First-principles data

Within PBEsol, rhombohedral CaTiO3 (calcium titanate) (space group R-3) is found to have a static k value of 18.9. Measurements on CaTiO3 (Pnma) find a static permittivity of 170 (ceramic, approximate). rutile TiO2 (space group P42/mnm) (-3% biaxial strain in the (001) plane) was studied in Buckingham (force field), where its strain-induced change in total energy equals 27.63 meV/atom and its mean in-plane normal stress in the tension-positive convention equals -15.23 GPa. wurtzite aluminum arsenide (space group P6_3mc) was studied in CHGNet 0.3.0 (machine-learned potential), where its volume per atom equals 23.5 Å³ per atom. Experimentally, AlAs (F-43m) has a volume of 22.67 Å³/atom (diffraction). Within r2SCAN, an isolated sheet of MoS2 (molybdenum disulfide) (+2.4% equibiaxial in-plane strain) is found to have an average nearest-neighbour interatomic distance of 2.425 Å, a z_max − z_min of the atomic positions of 3.059 Å, a shortest S–X distance (X in the first shell) of 2.425 Å and a longest S–neighbour distance in the first coordination sphere of 2.425 Å. Within LDA, Co2OS (space group R-3m) (spins ferromagnetic) is found to have a calculated electronic band gap of 0.00 eV. Within PET-OMat-S (machine-learned potential), MnFe3Pt2Ni2 (space group Pmmm) is found to have a bulk modulus B of 126 GPa. Within PBE, cubic potassium tantalate is found to have a lowest zone-centre optic mode frequency (negative when imaginary) of -49.28 cm^-1. Within PBEsol, tetragonal HfZrTi2O8 (space group P422) ([110] axis strained by -4.5%, remaining dimensions unchanged) is found to have an average electron effective mass of 3.07 mₑ. hexagonal Ni4GePt (space group P-6m2) was studied in BLYP, where its calculated electronic band gap equals 0.00 eV. LiCuB2C2 (space group Imm2) was studied in r2SCAN (remark: doubtful: the gap is so narrow that the bands may be crossed or inverted), where its calculated smallest valence-to-conduction band gap at the same k-point equals 0.073 eV. hexagonal PdGe (palladium monogermanide) (space group P6_3/mmc) (starting from the wurtzite structure) was studied in PBE (remark: doubtful), where its electronic density of states near the Fermi level (within about 0.2 eV) equals 0.594 states/eV per atom and its mean Fermi speed equals 6.395 10⁵ m/s. monoclinic InGaAl2N4 (space group Cm) was studied in PBEsol, where its static k value equals 10.1. Within PET-OMAD-S (machine-learned potential), orthorhombic Cu3GeTe (space group Pmmm) is found to have a volume per atom of 18.4 Å³ per atom. cubic K3InCl6 (space group Fm-3m) (at 4.5 gigapascals) was studied in LDA, where its average electron effective mass equals 0.43 mₑ. orthorhombic Re3MoO12 (space group Cmmm) was studied in LDA, where its volume per atom equals 13.2 Å³ per atom. Within PET-OMat-S+D3(BJ) (machine-learned potential), rhombohedral Ba4HfO6 (space group R-3c) (+1% (0001) biaxial strain) is found to have a strain-induced change in total energy of 1.795 meV/atom and a mean in-plane normal stress in the tension-positive convention of 1.537 GPa. Within SevenNet-0+D3(BJ) (machine-learned potential), an isolated sheet of Re3Te2Se2Br (+1% equibiaxial in-plane strain) is found to have a strain-induced change in total energy of 1.116 meV/atom and a mean normal membrane stress (tension positive) of 0.622 N/m. Within GFN1-xTB (tight binding), Si (silicon) (at 8 gigapascals) is found to have a G_H of 47.20 GPa, a Young's modulus E in the Hill approximation of 126.2 GPa, an elastic constant C11 of 172.9 GPa, an elastic constant C12 of 106.5 GPa and an elastic constant C44 of 59.72 GPa. When Si (Fd-3m) at ambient pressure is measured, the shear modulus is 66.2 GPa, the Young's modulus is 162 GPa, the C11 is 165.7 GPa (single crystal, 298 K, adiabatic) and the C44 is 80 GPa (single crystal, 300 K). When Si (diamond, Fd-3m) at ambient pressure is measured, the C12 is 63.94 GPa (single crystal). Within GW (G₀W₀@PBE), orthorhombic Al3PAs2 (space group Imm2) (under uniaxial strain of +1% in the [100] direction) is found to have a calculated smallest valence-to-conduction band gap at the same k-point of 2.341 eV. Within PBEsol, tetragonal SnWO5 (space group I4mm) is found to have a density of 4.856 g cm⁻³, an average nearest-neighbour interatomic distance of 1.860 Å, an a-axis length of 5.300 Å, a lattice constant c of 9.315 Å and a mean distance between the tin site and the 5 closest atoms of 1.988 Å. NaMnZn2F7 (space group Imma) was studied in PBE+U, where its volume per atom equals 12.7 Å³ per atom. Within PBEsol, AlBN2 (space group P3m1) (+2.25% shear strain between [1-100] and [11-20]) is found to have a strain-induced change in total energy of 1.724 meV/atom and a τ_shear of 2.964 GPa. Within PET-OMAD-S (machine-learned potential), orthorhombic Sc2PtCdZn2 (space group Amm2) is found to have a formation energy per atom of -0.57 eV per atom. Li4PbN2 (space group I41/amd) was studied in PBE+D3(BJ), where its calculated smallest valence-to-conduction band gap at the same k-point equals 0.272 eV. monoclinic LiNbO3 (lithium niobate) (space group P2_1/c) (under uniaxial strain of +1% in the [010] direction) was studied in PET-OMat-S (machine-learned potential), where its strain-induced change in total energy equals 0.439 meV/atom and its uniaxial normal stress (compression negative) equals 1.117 GPa. tetragonal Cd7Si (space group P4/mmm) (under uniaxial strain of +1% in the [001] direction) was studied in PBEsol (remark: doubtful: the k-mesh, or the interpolation on it, may be too coarse), where its a-axis length equals 4.312 Å, its lattice constant c equals 8.847 Å, its average nearest-neighbour interatomic distance equals 3.049 Å, its shortest Si–X distance (X in the first shell) equals 3.049 Å and its longest Si–neighbour distance in the first coordination sphere equals 3.062 Å. trigonal PtNiAl (space group P3m1) was studied in PET-OMat-S (machine-learned potential), where its lowest zone-centre optic mode frequency (negative when imaginary) equals 86.74 cm^-1. Within PBE, tetragonal Sr2ZrSnO6 (space group P4/mmm) (at 6 gigapascals) is found to have a volume per atom of 13.7 Å³ per atom. Within PBEsol, MgZnSi2N4 (space group Pc) (at 10 GPa) is found to have a longest N–neighbour distance in the first coordination sphere of 1.743 Å and a dilatation ΔV/V of -4.599 %. monoclinic In3Al5As8 (space group Cm) (at the lattice parameters of In3Al5P8) was studied in r2SCAN, where its calculated electronic band gap equals 1.48 eV. Within r2SCAN+D3(BJ), LiOH (space group P4/nmm) (-1.6% uniaxial strain along [110]) (remark: without LO-TO splitting) is found to have an ω_max(Γ) of 3858 cm^-1. When unstrained LiOH (P4/nmm) is measured, the highest zone-centre phonon is 3678 cm⁻¹ (powder, infrared absorption). Within LDA, MnTe (space group P63/mmc) (+2% uniaxial strain along [11-20]) (remark: not the ground state) is found to have a net magnetization of 1.72 μB per atom.